Simulation summary

Calculations on Li3PSe3S (space group Cm) with PBE+D4 yield a cell volume per atom of 21.5 A^3/atom. Measurements on CsI (Pm-3m) find a volume of 47.62 Å³/atom (diffraction). With PET-OMat-S (machine-learned potential), we obtain for rock-salt CsI a cell volume per atom of 60.7 A^3/atom. Calculations on SrCu2O2 (space group I41/amd) with PBEsol yield a cell volume per atom of 14.4 A^3/atom. Experimentally, As2Se3 (C2/m) has a volume of 23.13 Å³/atom (diffraction). Calculations on monoclinic As₂Se₃ (space group C2/m) with MACE-MPA-0+D3(BJ) (machine-learned potential) yield a cell volume per atom of 24.3 A^3/atom. Experimentally, AuBr (P42/ncm) has a volume of 28.02 Å³/atom (diffraction). Calculations on tetragonal AuBr (space group P4₂/ncm) with r²SCAN+D3(BJ) yield a cell volume per atom of 27.5 A^3/atom. Calculations on rhombohedral C₄Si (space group R-3m) with Tersoff (force field) (remark: doubtful: it relaxed to a cell whose proportions differ from the given one's by over 8%) yield a cell volume per atom of 8.7 A^3/atom. Calculations on trigonal GaAlNP (space group P3m1) with PET-MAD-S 1.6 (machine-learned potential) yield a cell volume per atom of 15.2 A^3/atom. With PBEsol, we obtain for orthorhombic CdHg₅Zn₂S₄Se₄ (space group Amm2) a cell volume per atom of 25.4 A^3/atom. With PET-OMat-S (machine-learned potential), we obtain for monoclinic Cd₄ZnS₃Se₂ (space group Cm) a cell volume per atom of 26.2 A^3/atom. With LDA, we obtain for monoclinic ZrSnSe₄ (space group P2/m) a cell volume per atom of 24.6 A^3/atom. Calculations on orthorhombic Ru₅Pt (space group Pmmn) with PBEsol yield a cell volume per atom of 13.6 A^3/atom. When Bi2O2Se (I4/mmm) is measured, the volume is 18.49 Å³/atom (diffraction). With PET-OMat-S (machine-learned potential), we obtain for tetragonal Bi₂O₂Se (space group I4/mmm) a cell volume per atom of 19.1 A^3/atom. With LDA, we obtain for monoclinic BiSbSeTe₂ (space group Cm) a cell volume per atom of 30.1 A^3/atom. As measured, Sc3CoC4 (Immm) has a volume of 11.11 Å³/atom (293 K, diffraction). With LDA, we obtain for orthorhombic Sc₃CoC₄ (space group Immm) a cell volume per atom of 10.6 A^3/atom. With LDA, we obtain for rhombohedral SnBiSbS₄ (space group R3m) a cell volume per atom of 23.4 A^3/atom. Calculations on tetragonal Li₃Si₂ (space group P4/mbm) with MACE-MPA-0 (machine-learned potential) yield a cell volume per atom of 15.4 A^3/atom. With LDA, we obtain for monoclinic Ni₃Zn₂Sn₂ (space group C2/m) a cell volume per atom of 15.3 A^3/atom. Calculations on GeSb2Se2Te2 (space group R3m) with rev-vdW-DF2 yield a cell volume per atom of 28.5 A^3/atom. Calculations on TiAu4 (space group I4/m) with LDA yield a cell volume per atom of 16.2 A^3/atom. With GFN1-xTB (tight binding), we obtain for orthorhombic C₃Si₇ (space group Imm2) (remark: doubtful: it relaxed to a cell whose proportions differ from the given one's by over 8%) a cell volume per atom of 15.0 A^3/atom. Calculations on MgZn2-type LuOs₂ with PET-OMat-S (machine-learned potential) yield a cell volume per atom of 17.6 A^3/atom. With MACE-MPA-0 (machine-learned potential), we obtain for tetragonal Pb₂ZrRuO₆ (space group I4/m) a cell volume per atom of 13.7 A^3/atom. With PBEsol, we obtain for monoclinic ZrPdTe₄ (space group C2/m) a cell volume per atom of 26.3 A^3/atom. In the lab, Ag (Fm-3m) shows a volume of 17.06 Å³/atom (diffraction). With PBEsol, we obtain for rhombohedral Ag (space group R-3m) a cell volume per atom of 16.6 A^3/atom.